Calculated properties

compound & space group & case & method & remark & result & measured \\
\hline
BePt2Si & Fm-3m, cubic & using the Pt2BeGa cell parameters & PBE & - & density of states within about 0.2 eV of the Fermi level 0.460 states/eV per atom; mean Fermi velocity 7.057 10⁵ m/s & - \\
SSe3W2 & Cm, monoclinic & biaxial ε∥ = +2.4%, (001) plane & r2SCAN+D3(BJ) & - & volume 21 Å³ per atom & - \\
BInN2 & P-6m2, hexagonal & - & rVV10 & - & lowest optical phonon at the zone centre (negative if imaginary) -277.0 cm⁻¹ & - \\
LaNi4Cu & P-6m2 & - & r2SCAN & - & volume 14 Å³ per atom & - \\
CZr & R3m, rhombohedral & - & PBE & - & calculated band gap 0.6 eV & - \\
cubic InP & F-43m, cubic & - & Vashishta (force field) & - & shear modulus (Hill average) 30.30 GPa; Young's modulus (Hill average) 79.76 GPa; elastic constant C11 102.2 GPa; elastic constant C12 57.35 GPa; elastic constant C44 37.07 GPa & shear modulus 34.3 GPa (isotropic average of measured elastic constants), Young's modulus 86 GPa, C11 102 GPa (cubic, single crystal, 298 K), C12 56.1 GPa (zincblende, 300 K), C44 45.6 GPa (298 K) \\
CuGaO2 & P-6m2, hexagonal & - & LDA & - & magnetic moment 0.1 μB per atom & - \\
Cu3AgBr4 & P-43m & - & CHGNet 0.3.0+D3(BJ) (machine-learned potential) & doubtful: the cell may not be fully relaxed & volume 24 Å³ per atom & - \\
C5Ta3WZr & Cm, monoclinic & biaxial ε∥ = +1.5%, (010) plane & PBEsol & - & density of states within about 0.2 eV of the Fermi level 0.325 states/eV per atom; energy relative to the unstrained cell 9.685 meV/atom; mean in-plane stress, positive in tension 9.199 GPa & - \\
β′-AgMg & - & - & PBEsol & - & density of states within about 0.2 eV of the Fermi level 0.285 states/eV per atom; mean Fermi velocity 12.87 10⁵ m/s & - \\
Bi2OTe2 & - & sheet & PBEsol & - & calculated band gap 0.4 eV & - \\
InLiO & P4/mmm, tetragonal & - & PBE & - & density of states within about 0.2 eV of the Fermi level 0.160 states/eV per atom; mean Fermi velocity 7.528 10⁵ m/s & - \\
O3W & Cmcm, orthorhombic & ε_[100] = -1%, uniaxial & r2SCAN & - & electron effective mass 0.37 electron masses & unstrained O3W (P21/c): electron mass 0.9 m_e (298 K, approximate value) \\
Li3O4Sb & I4/mmm, tetragonal & biaxial ε∥ = +2.4%, (001) plane & PET-OMAD-S (machine-learned potential) & - & volume 9 Å³ per atom & unstrained Li3O4Sb (P2/c): volume 9.49 Å³/atom (293 K, diffraction) \\
AlAs4In3 & P3m1, trigonal & - & PBEsol & - & volume 27 Å³ per atom & - \\
AgLi2Pb & F-43m, cubic & - & PBEsol & - & formation energy -0.3 eV per atom & - \\
MgS2Sn & P-6m2, hexagonal & - & vdW-DF2 & - & formation energy -1.0 eV per atom & - \\
AuO2Sb & R-3m, rhombohedral & - & PBEsol & doubtful & density of states within about 0.2 eV of the Fermi level 0.070 states/eV per atom & - \\
BiH6In & P4/mmm, tetragonal & 67% unlike-species pairs, P4/mmm ordering & PBE & - & density of states within about 0.4 eV of the Fermi level 0.120 states/eV per atom & - \\
MoSi8Ti2Zr & C222, orthorhombic & - & PBEsol & - & calculated band gap 0.0 eV & - \\
tetragonal CsAuCl3 perovskite & I4/mmm & +1.6% uniaxial strain along [001] & MACE-MPA-0+D3(BJ) (machine-learned potential) & - & energy relative to the unstrained cell 0.940 meV/atom; uniaxial stress, positive in tension 0.601 GPa & - \\
TaVCo6 & P-6m2 & - & rSCAN & - & density of states within about 0.2 eV of the Fermi level 0.784 states/eV per atom & - \\
Gd2Pt7SiP3 & I-4m2 & - & PBE+U & - & largest spin moment on one atom 6.890 μB & - \\
Ca2CdNiO6 & P4/mmm, tetragonal & - & BLYP & doubtful & largest spin moment on one atom 0.507 μB & - \\
Co2FePt2 & I4/mmm, tetragonal & using the FeCo2Ni2 cell parameters & RPBE & - & density of states within about 0.2 eV of the Fermi level 1.161 states/eV per atom; spin polarisation near the Fermi level -26.95 %; largest spin moment on one atom 2.415 μB & - \\
CaO6Ta2 & P4_2/mnm, tetragonal & - & r2SCAN & - & electron effective mass 2.12 electron masses & - \\
AsB5N2P2 & Cm, monoclinic & - & MACE-MPA-0 (machine-learned potential) & - & bulk modulus 187 GPa & - \\
A-type O3Y2 & P-3m1, trigonal & biaxial ε∥ = +1%, (0001) plane & PBEsol & - & hole mass (harmonic mean over directions) 0.883 m_e & - \\
InGaS2 & - & sheet & HSEsol & - & calculated smallest direct gap 2.804 eV & - \\
AuInO2 & R-3m & - & LDA & - & formation energy -1.2 eV per atom & - \\
Br2MnMoP2 & P-6m2, hexagonal & using the MoReP2Br2 cell parameters & PBE+D3(BJ) & - & density of states within about 0.2 eV of the Fermi level 0.871 states/eV per atom; largest spin moment on one atom 0.448 μB & - \\
MnO2 & Fd-3m & spins ferromagnetic & PBEsol & - & magnetic moment 1.0 μB per atom & - \\